## LiAsO2 [P4/nmm]
rev-vdW-DF2 results
cell volume per atom: 11 Å³ per atom

## carbon dioxide-III [Cmce]
HSE06+D3 results
cell volume per atom: 15 Å³ per atom
experiment: CO2 (Pa-3): volume = 14.82 Å³/atom (150 K, diffraction)